DFT results

* Sr-La-Ag-Pb compound SrLaAg2Pb2 (P-3m1): HSE06 computed band gap E_g 0.0 eV
* Mg2HgZnS4 (P3m1): HSE06 computed band gap E_g 2.1 eV
* Ba-Pt-Ga compound Ba2Pt3Ga (Pmm2): HSE06 computed band gap E_g 0.0 eV
* NbSi (Cmcm), on the lattice of ZrSi: N12-SX computed band gap E_g 0.0 eV
* L12 FePt3, -1.5% uniaxial strain along [110]: TPSS (remark: not the ground state) computed band gap E_g 0.0 eV
* Mg2S3TeZn2 (R3m), +1.5% biaxial strain in the (0001) plane, other dimensions held: r2SCAN computed band gap E_g 0.8 eV
* AsGa2Te (R-3m): PBEsol computed band gap E_g 0.0 eV
* tungsten oxide WO3 (Pbcm), +1.5% uniaxial strain along [100], other dimensions held: PBEsol computed band gap E_g 1.2 eV [experimental value: unstrained WO3 (P21/c): band gap 2.62 eV]
* Ca5S3SeTe (Cm): RS-DDH computed band gap E_g 3.3 eV
* BaO6PPd (P312): HSE06 computed band gap E_g 0.0 eV
* C2NVZr2 (P-3m1): PBEsol+DMFT computed band gap E_g 0.0 eV
* hafnium tungsten nitride HfW2N (Cmmm): HSE06 computed band gap E_g 0.0 eV
* barium copper oxide BaCu3O4 (Cmmm), +1% biaxial strain in the (010) plane: PBEsol+D3(BJ) computed band gap E_g 0.0 eV
* tin silicide SnSi3 (P3m1): GW (G₀W₀@r2SCAN) computed band gap E_g 0.5 eV
* N2SiSr (I-42d), on the lattice of SrGeN2: HSE06 computed band gap E_g 4.3 eV [experimental value: unstrained N2SiSr (P21/c): band gap 4.2 eV (powder, diffuse reflectance)]
* Mo2SSeTe2 (Pm): rSCAN computed band gap E_g 0.0 eV